Simulation summary

1. CsNaH2 (R3m): HSE06 theoretical band-gap energy 3.59 eV
2. PdCoSi2 (#4): r²SCAN enthalpy of formation -0.32 eV per atom
3. SnO2 (#72): PBEsol mean atomic volume 17.1 Å^3/atom [lab value: SnO2 (P42/mnm): volume = 11.97 Å³/atom (diffraction)]
4. Y6Ge3Se2S (#12): PBEsol DOS within ~0.4 eV of EF 0.291 states/eV per atom, isotropic shear modulus μ (Hill approximation) 43.24 GPa, Hill-averaged Young's modulus 108.7 GPa, ω_max(Γ) of the simulation cell 226.6 cm-1, ΔE_mix vs. R-3m Y2GeSe and R-3m Y2GeS 3.954 meV per atom, Poisson's ratio (Voigt–Reuss–Hill average) 0.257
5. ZnPt2Ga (#139): MS2 (remark: doubtful: it includes the strain energy of another functional's geometry) enthalpy of formation -0.60 eV per atom
6. MgSc2Ta (#65): PBEsol enthalpy of formation 0.06 eV per atom
7. NbRh3 (Pm-3m): PBEsol (remark: without LO-TO splitting) ω_max(Γ) 221 cm-1
8. NbRh (#10): HSE06 mean atomic volume 15.5 Å^3/atom [lab value: NbRh (P4/mmm): volume = 15.38 Å³/atom (diffraction)]
9. Ti2IrAg (#123): r²SCAN (remark: without LO-TO splitting) ω_max(Γ) 287 cm-1
10. ZrNbN2 (#12): r2SCAN+D3(BJ) DOS within ~0.4 eV of EF 0.425 states/eV per atom
11. NbIO4F2 (#1): SCAN+rVV10 (remark: doubtful: the cell and its end members may not have kept one structure) ΔE_mix vs. Cc IO2F and Cc NbO2F -5.338 meV per atom
12. ordered AlP0.6Sb0.4 (#160): HSE06 theoretical lowest direct bandgap 1.318 eV
13. ordered BaHf0.5Zr0.5P2 (#10): MACE-MPA-0 (machine-learned potential) enthalpy of formation -1.13 eV per atom
14. La3YSc4Sb4 (#107): PBEsol mean atomic volume 26.9 Å^3/atom
15. K4NiP2S8 (#2): HSE06 lowest optical phonon frequency at Γ (imaginary shown as negative) 38.03 cm-1
16. K2MgGeCl6 (#148): r²SCAN (remark: without LO-TO splitting) ω_max(Γ) 275 cm-1